{"formula": "Sc2NiAl", "sg": "#25", "case": "neutral vacancy on the Ni sublattice (V(Ni)), 32-atom supercell", "xc": "HSE06 hybrid DFT", "electronic density of states near the Fermi level (within about 0.4 eV) [states/eV per atom]": 0.419}
{"formula": "L12 FePd3", "sg": "#221", "case": "substitutional Au on the Pd site (Au(Pd)), substituted fraction x = 1/24", "xc": "WC", "remark": "doubtful", "net spin magnetic moment per cell [μB]": 32.99}
{"formula": "MnPdTe4", "case": "film with its surfaces parallel to the (010) planes, ~8 Å thick ({11-20} of the parent hexagonal lattice)", "xc": "HSE06 hybrid DFT", "work function Φ [eV]": 4.79}
{"formula": "CoNiAl5", "sg": "#8", "xc": "DFT (PBEsol)", "average volume per atom [Å^3/atom]": 13.8}
{"formula": "CaSn2Te3", "sg": "Immm", "xc": "HSE06 hybrid DFT", "unit-cell parameter a [Å]": 4.521, "unit-cell edge length b [Å]": 6.357, "lattice parameter c [Å]": 13.59, "density ρ [g/cc]": 5.616, "mean nearest-neighbour (NN) spacing [Å]": 3.178, "shortest interatomic distance [Å]": 3.178}
{"formula": "CsScHgF6", "sg": "#149", "xc": "DFT (PBEsol)", "polycrystalline shear modulus in the Voigt-Reuss-Hill approximation [GPa]": 8.08, "VRH Young's modulus [GPa]": 21.92, "C11 [GPa]": 51.45, "C12 [GPa]": 36.53}
{"formula": "Ba3Pd7In2", "sg": "C2/m", "case": "(100) surface, 9.4 Å film", "xc": "HSE06 hybrid DFT", "electronic density of states near the Fermi level (within about 0.2 eV) [states/eV per atom]": 0.370}
{"formula": "ordered Ta0.5Nb1.5C", "sg": "#31", "case": "(100) surface plane, 6.1-Å-thick slab", "xc": "DFT (PBEsol)", "surface energy per unit area [J m-2]": 3.52}
{"formula": "D019 MoCo3", "sg": "P63/mmc", "case": "Cu substituting for Mo, 16.7% Cu", "xc": "PBEsol+SOC", "electronic density of states near the Fermi level (within about 0.4 eV) [states/eV per atom]": 1.107, "net spin magnetic moment per cell [μB]": 9.714, "maximum local spin moment [μB]": 0.804, "largest orbital moment magnitude on any atom [μB]": 0.032}
{"formula": "Bi2Si2O7", "sg": "#12", "case": "(110) surface plane, 5.6-Å-thick slab", "xc": "DFT (PBEsol)", "surface energy per unit area [J m-2]": 0.71}
{"formula": "CuRhF6", "sg": "P-31c", "case": "O substituting for F, 2.78% O", "xc": "r2SCAN meta-GGA", "net spin magnetic moment per cell [μB]": 13, "maximum local spin moment [μB]": 1.010}
{"formula": "BaSrTe2", "sg": "R3m", "case": "(11-20) surface, 7.0 Å film", "xc": "PBEsol+D3(BJ)", "EA [eV]": 1.87}
{"formula": "Sc3Zn2Ga", "sg": "#123", "case": "neutral Sc-on-Zn antisite (Sc(Zn)), 24-atom supercell", "xc": "r2SCAN meta-GGA", "electronic density of states near the Fermi level (within about 0.4 eV) [states/eV per atom]": 0.877}
{"formula": "Ti3Sn", "sg": "#63", "case": "(010) surface plane, 15.6-Å-thick slab", "xc": "PBEsol+DMFT", "maximum long-time d-shell magnetic moment in the paramagnetic phase [μB]": 0.494, "largest equal-time local magnetic moment of any d shell [μB]": 1.756, "quasiparticle mass enhancement": 1.351}
{"formula": "AuAgSb", "sg": "#216", "xc": "optB86b-vdW", "electronic density of states near the Fermi level (within about 0.2 eV) [states/eV per atom]": 0.341, "average Fermi velocity [10⁵ m/s]": 9.505}
{"formula": "LaY2In3", "sg": "#123", "xc": "vdW-DF-C09", "electronic density of states near the Fermi level (within about 0.4 eV) [states/eV per atom]": 0.646}
{"formula": "LaNiCu11", "sg": "#2", "case": "neutral vacancy on the Cu sublattice (V(Cu)) (next to 9 Cu, 2 La and 1 Ni), 26-atom supercell", "xc": "DFT-LDA", "electronic density of states near the Fermi level (within about 0.4 eV) [states/eV per atom]": 0.395}
{"formula": "Sc12Ga2AlZn", "sg": "#44", "xc": "r2SCAN meta-GGA", "enthalpy of formation [eV per atom]": -0.29}
{"formula": "Co7Si", "sg": "#225", "case": "substitutional Sb on the Si site (Sb(Si)), substituted fraction x = 1/4", "xc": "DFT (PBEsol)", "unit-cell parameter a [Å]": 6.975, "mean dopant–neighbour distance over the 12 closest atoms [Å]": 2.560, "volume change per atom [%]": 2.548}
{"formula": "Cu2CdGeS4", "sg": "I-42m", "case": "neutral Cd vacancy, 32-atom cell", "xc": "r2SCAN meta-GGA", "calculated largest eigenvalue gap in the neighborhood of the Fermi level [eV]": 1.034, "calculated highest occupied to lowest unoccupied eigenvalue gap [eV]": 0.000, "expt.": "undoped Cu2CdGeS4 (orthorhombic wurtzite-like, Pmn21): band gap = 2.05 eV (quoted from earlier experiment)"}
{"formula": "FePdSb4", "sg": "#14", "case": "(010) surface plane, 9.5-Å-thick slab", "xc": "HSE06 hybrid DFT", "remark": "doubtful: the cells may differ in a second way, such as a distortion that only some of them made, so their differences needn't come from the stated change", "work function Φ [eV]": 4.55}
{"formula": "Ti6W3Co2Ni", "sg": "#65", "xc": "DFT (PBEsol)", "average volume per atom [Å^3/atom]": 14.2}
{"formula": "BeAg2SnTe4", "sg": "I-42m", "case": "(100) surface, 6.1 Å film", "xc": "HSE06 hybrid DFT", "VBM depth below vacuum [eV]": 5.55}
{"formula": "ordered Sr0.25Ca0.75O", "sg": "#221", "case": "substitutional Na on the Sr site (Na(Sr)), substituted fraction x = 1/4", "xc": "HSE06 hybrid DFT", "net spin magnetic moment per cell [μB]": 1}
{"formula": "Ge23Se", "sg": "#1", "case": "near pair", "xc": "r2SCAN meta-GGA", "remark": "doubtful: the cells may differ in a second way, such as a distortion that only some of them made, so their differences needn't come from the stated change", "pair association energy (negative favors association) [eV]": -1.003}
{"formula": "Co5NiS8", "sg": "#119", "xc": "HISS", "electronic density of states near the Fermi level (within about 0.4 eV) [states/eV per atom]": 0.288}
{"formula": "Ba4MgIn", "sg": "#123", "case": "(110) surface plane, 6.0-Å-thick slab", "xc": "DFT (PBEsol)", "calculated band gap Eg [eV]": 0.00}
{"formula": "Nb4Mo", "sg": "#87", "case": "(101) surface plane, 8.8-Å-thick slab", "xc": "r2SCAN meta-GGA", "mean nearest-neighbour (NN) spacing [Å]": 2.654, "slab thickness between the outermost nuclei [Å]": 7.868, "shortest interatomic distance [Å]": 2.541}
{"formula": "Ti3In", "sg": "#223", "xc": "DFT-LDA", "electronic density of states near the Fermi level (within about 0.4 eV) [states/eV per atom]": 1.454}
{"formula": "Co2Ge3O8", "sg": "#12", "case": "(100) surface plane, 14.3-Å-thick slab", "xc": "r2SCAN meta-GGA", "net magnetization [μB/atom]": 0.46}
{"formula": "Sc4ZrN5", "sg": "#71", "case": "(010) surface plane, 6.7-Å-thick slab", "xc": "HSE12s", "electronic density of states near the Fermi level (within about 0.2 eV) [states/eV per atom]": 0.151}
{"formula": "TiMo2S5Se", "case": "substitutional I on the S site (I(S)) (site 1 of 5) in a sheet, substituted fraction x = 1/15", "xc": "DFT (PBEsol)", "remark": "doubtful", "work function Φ [eV]": 5.42}